Compound	Space group	Case	Method	Remark	Result	experiment
GaInPAs	Pm	-	PBEsol	-	lattice parameter a 5.748 Å; unit cell dimension b 4.067 Å; unit-cell parameter c 8.174 Å; ρ_calc 5.047 g/cc; mean nearest-neighbour (NN) spacing 2.426 Å; conventional unit-cell parameter β 90.15 deg	-
In2Sr	P6_3/mmc	ε_[1-100] = -1%, uniaxial	PBE	-	lattice parameter a 5.065 Å; unit-cell parameter c 8.163 Å; ρ_calc 5.772 g/cc; mean nearest-neighbour (NN) spacing 3.131 Å; shortest In–X distance (X in the first shell) 3.011 Å; maximum distance from In to its first-shell neighbors 3.813 Å	-
AlGaO3	Cm	+2% biaxial strain parallel to (100)	PBE	-	lattice parameter a 11.96 Å; unit cell dimension b 3.072 Å; unit-cell parameter c 5.909 Å; ρ_calc 4.577 g/cc; mean nearest-neighbour (NN) spacing 1.853 Å; shortest O–X distance (X in the first shell) 1.805 Å	-
MnCdSeTe	R3m	ε_[0001] = -1%, uniaxial	PBEsol	not the ground state	lattice parameter a 4.374 Å; unit-cell parameter c 20.92 Å; ρ_calc 5.373 g/cc; mean nearest-neighbour (NN) spacing 2.619 Å; shortest Se–X distance (X in the first shell) 2.579 Å; maximum distance from Se to its first-shell neighbors 2.628 Å	-
Re2S3Se	-	two-dimensional (2D) nanosheet	PBEsol	-	lattice parameter a 3.026 Å; unit cell dimension b 5.697 Å; mean nearest-neighbour (NN) spacing 2.400 Å; vertical distance between the top and bottom atoms 3.407 Å	-
ReSb4	P-1	+0.5% biaxial strain in the (100) plane	PBEsol	-	lattice parameter a 6.327 Å; unit cell dimension b 7.088 Å; unit-cell parameter c 7.135 Å; ρ_calc 8.531 g/cc; mean nearest-neighbour (NN) spacing 2.650 Å; shortest Re–X distance (X in the first shell) 2.629 Å	-
Mn4Co4Si3Sn	Pm	-	PBE	-	lattice parameter a 5.800 Å; unit cell dimension b 3.752 Å; unit-cell parameter c 7.100 Å; conventional unit-cell parameter β 92.30 deg	-
AlInSb2	P-4m2	pressurized to 2 GPa	LDA	-	lattice parameter a 4.377 Å; unit-cell parameter c 6.168 Å; ρ_calc 5.414 g/cc; mean nearest-neighbour (NN) spacing 2.650 Å; shortest Al–X distance (X in the first shell) 2.622 Å; maximum distance from Al to its first-shell neighbors 2.622 Å	-
GaB2N2P	Amm2	-	r2SCAN+rVV10	-	lattice parameter a 6.802 Å; unit cell dimension b 2.934 Å; unit-cell parameter c 15.69 Å; ρ_calc 3.188 g/cc; mean nearest-neighbour (NN) spacing 1.577 Å	-
Sn4Pt	Ccce	ε_[001] = +1.5%, uniaxial	r2SCAN	doubtful: the k-mesh, or the interpolation on it, may be too coarse	lattice parameter a 6.439 Å; unit-cell parameter c 6.555 Å	Sn4Pt (orthorhombic Sn4Pt type, Ccce): a = 6.421, b = 11.359, c = 6.377 Å (single crystal, 300 K, Ccca setting, single-crystal X-ray diffraction, on the paper's own axes)
K2InBiI6	Fm-3m	at 1.5 GPa	PBEsol	-	lattice parameter a 12.01 Å; ρ_calc 4.466 g/cc; mean nearest-neighbour (NN) spacing 3.250 Å; shortest I–X distance (X in the first shell) 3.001 Å; maximum distance from I to its first-shell neighbors 3.002 Å; volume strain εV -7.790 %	-
Mo7WN8	P-6m2	-	PBEsol	-	lattice parameter a 2.833 Å; unit-cell parameter c 22.64 Å; ρ_calc 10.21 g/cc; mean nearest-neighbour (NN) spacing 2.143 Å; shortest N–X distance (X in the first shell) 2.120 Å; maximum distance from N to its first-shell neighbors 2.226 Å	-
α-Ga2O3	-	pressurized to 1.5 GPa	PBE	-	lattice parameter a 5.044 Å; unit-cell parameter c 13.57 Å; ρ_calc 6.243 g/cc; mean nearest-neighbour (NN) spacing 1.946 Å; shortest Ga–X distance (X in the first shell) 1.946 Å; maximum distance from Ga to its first-shell neighbors 2.099 Å	Ga2O3 (α (corundum), R-3c) at ambient pressure: a = 4.982, c = 13.433 Å; Ga2O3 (α, R-3c) at ambient pressure: density = 6.48 g/cm³ (293 K)
LiNaTe	Pnma	-	PBEsol	-	lattice parameter a 7.634 Å; unit cell dimension b 4.556 Å; unit-cell parameter c 8.262 Å; ρ_calc 3.641 g/cc; mean nearest-neighbour (NN) spacing 2.905 Å	a = 7.74, b = 4.624, c = 8.406 Å (diffraction, on the paper's own axes)
W2S3Se	-	two-dimensional (2D) nanosheet, +4% uniaxial strain along the shortest lattice vector	PBE	-	lattice parameter a 3.347 Å; unit cell dimension b 5.519 Å; mean nearest-neighbour (NN) spacing 2.428 Å; vertical distance between the top and bottom atoms 3.268 Å; shortest Se–X distance (X in the first shell) 2.536 Å; maximum distance from Se to its first-shell neighbors 2.565 Å	-
Cr2W2ZrHf	Imm2	ε_[010] = +0.8%, uniaxial	PBEsol	-	lattice parameter a 5.097 Å; unit cell dimension b 5.311 Å; unit-cell parameter c 7.223 Å; ρ_calc 12.59 g/cc; mean nearest-neighbour (NN) spacing 2.700 Å; shortest W–X distance (X in the first shell) 2.577 Å	-
MoRe2O9	P4/mmm	-1.2% biaxial strain parallel to (001)	PBE	-	lattice parameter a 3.754 Å; unit-cell parameter c 11.44 Å; ρ_calc 6.311 g/cc; mean nearest-neighbour (NN) spacing 1.878 Å; shortest Re–X distance (X in the first shell) 1.874 Å; maximum distance from Re to its first-shell neighbors 1.908 Å	-
VTaO5	P2_1/m	-	PBE+D3(BJ)	-	lattice parameter a 6.476 Å; unit cell dimension b 3.754 Å; unit-cell parameter c 6.998 Å; ρ_calc 6.089 g/cc; mean nearest-neighbour (NN) spacing 1.794 Å; conventional unit-cell parameter β 90.45 deg	-
Ti5ZrN6	C2/m	-	PBEsol	-	lattice parameter a 5.236 Å; unit cell dimension b 9.068 Å; unit-cell parameter c 5.233 Å; ρ_calc 5.879 g/cc; mean nearest-neighbour (NN) spacing 2.092 Å; conventional unit-cell parameter β 109.5 deg	-
AlNb4N5	C2/m	-2% biaxial strain parallel to (100)	r2SCAN	-	lattice parameter a 10.53 Å; unit cell dimension b 2.999 Å; unit-cell parameter c 7.339 Å; ρ_calc 7.646 g/cc; mean nearest-neighbour (NN) spacing 2.083 Å; shortest Al–X distance (X in the first shell) 1.958 Å	-
TiAlNb5Ru7	Amm2	-	PBE	-	lattice parameter a 3.089 Å; unit cell dimension b 4.420 Å; unit-cell parameter c 31.74 Å; ρ_calc 9.557 g/cc; mean nearest-neighbour (NN) spacing 2.668 Å; shortest Nb–X distance (X in the first shell) 2.641 Å	-
Al2SeS	R3m	+1.2% biaxial strain parallel to (0001)	PBE+D3(BJ)	-	lattice parameter a 3.680 Å; unit-cell parameter c 47.65 Å; ρ_calc 2.942 g/cc; mean nearest-neighbour (NN) spacing 2.394 Å; shortest Al–X distance (X in the first shell) 2.349 Å; maximum distance from Al to its first-shell neighbors 2.568 Å	-
HfVRuN3	P3m1	at 4.5 GPa	PBE	doubtful: the cell's symmetry or starting geometry may have kept it from a lower structure	lattice parameter a 3.139 Å; unit-cell parameter c 7.033 Å; ρ_calc 10.31 g/cc; mean nearest-neighbour (NN) spacing 2.102 Å; mean distance d_avg of the 6 nearest atoms from the Ru site 2.145 Å	-
Ru2CaSrO6	I-42m	pressurized to 12 GPa	PBEsol	-	lattice parameter a 5.311 Å; unit-cell parameter c 7.745 Å; ρ_calc 6.474 g/cc; mean nearest-neighbour (NN) spacing 2.028 Å; shortest O–X distance (X in the first shell) 1.936 Å; maximum distance from O to its first-shell neighbors 1.941 Å	-
Mg4SnZnO6	P2/m	at 2 GPa	PBEsol	-	lattice parameter a 5.321 Å; unit cell dimension b 3.043 Å; unit-cell parameter c 7.733 Å; ρ_calc 5.003 g/cc; mean nearest-neighbour (NN) spacing 2.115 Å; shortest O–X distance (X in the first shell) 2.035 Å	-
LaInGa	P-6m2	-	PBEsol	-	lattice parameter a 4.510 Å; unit-cell parameter c 4.379 Å; ρ_calc 6.965 g/cc; mean nearest-neighbour (NN) spacing 2.870 Å; shortest In–X distance (X in the first shell) 2.604 Å; maximum distance from In to its first-shell neighbors 2.604 Å	-
NbLiS3	R3c	+0.5% biaxial strain parallel to (0001)	PBE	-	lattice parameter a 6.354 Å; unit-cell parameter c 16.94 Å; ρ_calc 3.297 g/cc; mean nearest-neighbour (NN) spacing 2.365 Å; shortest S–X distance (X in the first shell) 2.317 Å; maximum distance from S to its first-shell neighbors 2.661 Å	-
marcasite-type RuAs2	-	ε_[010] = -0.75%, uniaxial	PBEsol	-	lattice parameter a 5.446 Å; unit cell dimension b 6.125 Å; unit-cell parameter c 2.967 Å; ρ_calc 8.419 g/cc; mean nearest-neighbour (NN) spacing 2.424 Å; shortest Ru–X distance (X in the first shell) 2.424 Å	RuAs2 (Pnnm): a = 5.428, b = 6.183, c = 2.969 Å (diffraction, on the paper's own axes); unstrained RuAs2 (loellingite, Pnnm): density = 8.364 g/cm³ (298 K)
Tl3Au	Pm-3n	-	r2SCAN	-	lattice parameter a 5.995 Å; ρ_calc 12.49 g/cc; mean nearest-neighbour (NN) spacing 3.086 Å	-
Ge2SbGaTe5	P3m1	-0.75% biaxial strain parallel to (0001)	rev-vdW-DF2	-	lattice parameter a 4.163 Å; unit-cell parameter c 16.90 Å; ρ_calc 6.381 g/cc; mean nearest-neighbour (NN) spacing 2.920 Å; shortest Ga–X distance (X in the first shell) 2.773 Å; maximum distance from Ga to its first-shell neighbors 3.088 Å	-
CuAgWTi	P4mm	-	PBEsol	-	lattice parameter a 3.200 Å; unit-cell parameter c 5.843 Å; ρ_calc 11.19 g/cc; mean nearest-neighbour (NN) spacing 2.657 Å	-
AlInMgO4	R3m	+0.8% biaxial strain parallel to (0001)	PBEsol	-	lattice parameter a 3.311 Å; unit-cell parameter c 25.00 Å; ρ_calc 4.829 g/cc; mean nearest-neighbour (NN) spacing 1.946 Å; shortest Al–X distance (X in the first shell) 1.851 Å; maximum distance from Al to its first-shell neighbors 1.912 Å	-